Ge2SnCl7F [#8] by rev-vdW-DF2 (remark: doubtful) => electron effective mass 0.80 m_e
CuMo8 [#139] by DFT-r2SCAN => density 10.03 g/cm³, mean distance to the nearest neighbour 2.692 Å, lattice constant a 9.352 Å, lattice constant c 3.147 Å, mean distance from the Cu site to its 8 nearest neighbours 2.714 Å
C40H42 [P-1] by DD-RSH-CAM => calculated smallest direct gap 3.283 eV [experiment: C40H42 (P-1): optical gap = 2.47 eV (film, optical absorption onset)]
Hf2TiSiO8 [#10], at 3 GPa by DFT-HSE06 => calculated band gap 3.77 eV
Sn2Cd2SeTe3 [#65] by DFT-r2SCAN => density of states within about 0.2 eV of the Fermi level 0.203 states/eV per atom
Pt8Ag [#139] by DFT-PBEsol => formation energy 0.02 eV/atom
Ba3PbO4 [#65] by DFT-HSE06 => formation energy -2.12 eV/atom
La2Cd2Ge [#63], -1.5% axial strain in the [100] direction by DFT-r2SCAN => density of states within about 0.2 eV of the Fermi level 0.824 states/eV per atom
SrMnSn [#129], at 0.5 GPa by CHGNet 0.3.0 (machine-learned potential) => volume 27.7 Å³/atom [experiment: SrMnSn (P4/nmm) at ambient pressure: volume = 28.01 Å³/atom (diffraction)]
Ba2CaB6O12 [R-3] by WC => electron effective mass 0.55 m_e
Cu2CdSiSe3Te [#8], at 0.5 GPa by DFT-PBEsol => bulk modulus 67 GPa
Sc3HfCo4 [#47], ferromagnetic (100) sheets with alternating magnetization by DFT-r2SCAN => magnetic moment 0.00 μB/atom